Computed values

At the PET-OMat-S (machine-learned potential) level, tetragonal Sc2CrCo9 [P4/mmm, #123] shows a Hill shear modulus of 58.40 GPa, a polycrystalline Young's modulus (Hill) of 151.5 GPa, a c11 of 171.4 GPa, a c12 of 119.5 GPa, a c13 of 98.41 GPa and a c33 of 152.6 GPa.

At the PET-MAD-S 1.6 (machine-learned potential) level, rhombohedral Ga13P2 [R-3m, #166] (remark: without LO-TO splitting) shows a highest-frequency Γ mode without LO–TO splitting of 465 cm-1.

According to PBEsol+DMFT, inverse Heusler Mn2CoSi [F-43m, #216] has a largest lasting magnetic moment of any d shell in the paramagnetic regime of 2.655 μ_B and a largest instantaneous d-electron local moment of 3.012 μ_B.

At the PBEsol level, cubic Mo4Ag3O12 [Im-3, #204] shows a mean density of states in a window of roughly ±0.4 eV centred on E_F of 0.227 states/eV per atom.

According to mTASK, monoclinic MgHg2S3 [Cc, #9] (+2.4% uniaxial strain parallel to [010]) has a theoretical smallest direct gap of 1.897 eV.

At the PBEsol+D3(BJ) level, tetragonal GaAl4As2Sb3 [I-4m2, #119] shows a hole effective mass (harmonic mean over directions) of 0.169 mₑ.

At the WC level, ScPtCo2 [P4/mmm] (spins up-down-up-down) shows a net spin moment of 0.00 μB/atom.

At the r2SCAN level, monoclinic Ag4HgGe2S7 [Cc, #9] shows an E_f of -0.30 eV per atom.

According to r2SCAN0, orthorhombic Si3GeC4 [Amm2, #38] (pressurized to 6 GPa) has a theoretical smallest direct gap of 4.568 eV.

At the OFR2 level, Zr5Se8Te2 [P3m1] (-3% biaxial strain in the (0001) plane) shows a mean density of states in a window of roughly ±0.4 eV centred on E_F of 0.219 states/eV per atom.

According to PET-OMAD-S (machine-learned potential), Al6P4SbAs [C222] (remark: without LO-TO splitting) has a highest-frequency Γ mode without LO–TO splitting of 418 cm-1.

Experiment gives unstrained PtSn2 (Fm-3m) a volume of 22.25 Å³/atom (diffraction). According to HISS+SOC, fluorite-type PtSn2 (under biaxial strain of -0.75% in the (111) plane) has a volume per atom of 22.0 Å3/atom.